Calculated properties

At the GGA-PBEsol level, defect chalcopyrite CdIn2Te4 (compare: elements) shows a GGA-PBEsol atomic volume of 34.47 Å^3/atom and a formation energy calculated with the PBEsol functional of -0.322 eV per atom. In experiments on it, the volume is 34.10 Å³/atom (diffraction).

According to GGA-PBEsol, SrCa2WO6 in R3 (compare: mixture) has a GGA-PBEsol atomic volume of 13.40 Å^3/atom and a formation energy calculated with the PBEsol functional of -2.866 eV per atom.